Computed values

- monoclinic Ti₃Ni₂Si₄ [#12]: r2SCAN+rVV10 volume 13.4 Å³ per atom
- hexagonal MnMoP₂ [#194]: DFT-r2SCAN (remark: doubtful) energy of formation -0.63 eV per atom
- orthorhombic CdSe (100) [#59], 4.3 Å film: HISS electron affinity 3.64 eV [expt.: CdSe (wurtzite, P63mc): electron affinity = 4.95 eV (300 K)]
- ilmenite NiTiO₃ (11-20), 7.5 Å film: HISS (remark: not the ground state; doubtful: it includes the strain energy of another functional's geometry) surface energy 1.55 J/m²
- LaNi3Zn2 [Cmcm]: DFT-r2SCAN energy of formation -0.27 eV per atom
- WSnS3Te [Imm2]: r2SCAN+rVV10 density of states within about 0.4 eV of the Fermi level 0.329 states/eV per atom
- CuHgF5 [C2/m]: vdW-DF2 (remark: doubtful: the run may have ended in a false, metastable or unconverged electronic or spin state) largest spin moment on one atom 0.002 μB
- BaFeSi₃, (100)-oriented film, about 8 Å thick (on the ordered crystal's own axes), with Cu for the outermost Fe: r2SCAN-L density of states within about 0.2 eV of the Fermi level 0.491 states/eV per atom
- monoclinic In₆AsSb₅ [#5], neutral vacancy on the antimony sublattice (VSb) (site 2 of 5), 36-atom cell: DFT-r2SCAN mean outward shift of the defect site's first shell of neighbours -0.218 Å, largest shift of a host atom 0.743 Å
- orthorhombic Li₄GeO₄ [#63]: DFT-PBEsol volume 9.6 Å³ per atom [expt.: volume = 9.60 Å³/atom (diffraction)]
- ScHf2N3 [P-3m1]: SOGGA density of states within about 0.4 eV of the Fermi level 0.269 states/eV per atom
- α-NiMoO₄: BEEF-vdW largest spin moment on one atom 1.559 μB [expt.: ordered moment = 1.62 μB (for Ni, 1.5 K, neutron powder diffraction)]
- orthorhombic Zr₅In (010) [#65], 6.8 Å film: DFT-PBEsol surface energy 1.85 J/m²
- tetragonal Ba₃O₂ (110) [#109], 10.9 Å film: DFT-PBEsol work function 2.12 eV
- orthorhombic YMn₂PN (100) [#63], 5.4 Å film: DFT-PBEsol surface energy 2.33 J/m²
- orthorhombic YTiAu₆ [#25], neutral vacancy on the gold sublattice (VAu) (site 2 of 4), 32-atom cell: r2SCAN+SOC density of states within about 0.4 eV of the Fermi level 0.496 states/eV per atom
- ZnGa3Al12 [P4/mmm], Cd substituting for Al (site 3 of 5), 1 in 24: DFT-HSE06 density of states within about 0.4 eV of the Fermi level 0.319 states/eV per atom
- triclinic W₃MoS₃Te₅ [#1], neutral vacancy on the tellurium sublattice (VTe) (site 3 of 5), 24-atom cell, from the pure elements: SevenNet-0 (machine-learned potential) (remark: doubtful: it includes the strain energy of another functional's geometry) defect formation energy 2.08 eV
- orthorhombic HfTi₄Mo₃Si₈ [#25], arsenic on the silicon site (AsSi) (site 2 of 4), 1 in 16: PET-OMAD-S (machine-learned potential) substitution energy 0.18 eV
- cubic TiCrMnAl (110) [#216], 8.4 Å film: MACE-MPA-0 (machine-learned potential) surface energy 1.93 J/m²
- triclinic Y₃CuAl₃ [#2], gallium on the aluminum site (GaAl) (next to 2 Al), 1 in 12: DFT-r2SCAN lattice constant a 4.403 Å, lattice constant b 5.803 Å, lattice constant c 13.61 Å, mean distance from the doped site to its 2 nearest neighbours 2.610 Å, change in volume per atom -0.577 %
- cubic CsKSiH₆ (110) [#216], 11.4 Å film: DFT-HSE06 distance between the film's outermost nuclei 10.72 Å, shortest distance between two atoms 1.585 Å
- tetragonal Ba₂CuO₂F₂ [#139], neutral vacancy on the oxygen sublattice (VO), 35-atom cell: DFT-PBEsol density of states within about 0.4 eV of the Fermi level 0.097 states/eV per atom
- V2MoCr [P4/mmm], neutral Cr vacancy, 32-atom cell: DFT-r2SCAN mean outward shift of the defect site's first shell of neighbours -0.041 Å, largest shift of a host atom 0.045 Å
- trigonal IrRh₆Co₇ [#156]: HISS (remark: doubtful: the cell isn't fully relaxed) density of states within about 0.4 eV of the Fermi level 0.404 states/eV per atom, spin polarisation near the Fermi level -33.08 %, largest spin moment on one atom 2.500 μB
- ZrPd₂Cu, (100)-oriented film, about 8 Å thick ({110} on the underlying tetragonal axes), with Au for the outermost Cu: DFT (LDA) density of states within about 0.2 eV of the Fermi level 0.839 states/eV per atom
- tetragonal Hf₂ZrCo₃ (110) [#123], 8.8 Å film: DFT-HSE06 calculated band gap 0.00 eV
- monoclinic SnTiO₃ (010) [#11], 7.5 Å film: DFT-HSE06 ionization potential 6.44 eV
- tetragonal Au₅Ag₄Zn [#123]: SevenNet-0 (machine-learned potential) lowest optical phonon at the zone centre (negative if imaginary) 15.71 cm⁻¹
- tetragonal Hf₅Fe₄Ga (110) [#123], 8.8 Å film: DFT-HSE06 density of states within about 0.2 eV of the Fermi level 0.375 states/eV per atom, spin polarisation near the Fermi level -3.68 %, largest spin moment on one atom 2.584 μB
- hexagonal Zr₄AuN₃ [#194], sulfur on the nitrogen site (SN) (site 2 of 2), 1 in 18: DFT-PBEsol density of states within about 0.4 eV of the Fermi level 0.434 states/eV per atom
- orthorhombic RuAl₆ [#63], antimony on the aluminum site (SbAl) (site 3 of 3), 1 in 24: DFT-r2SCAN density of states within about 0.4 eV of the Fermi level 0.286 states/eV per atom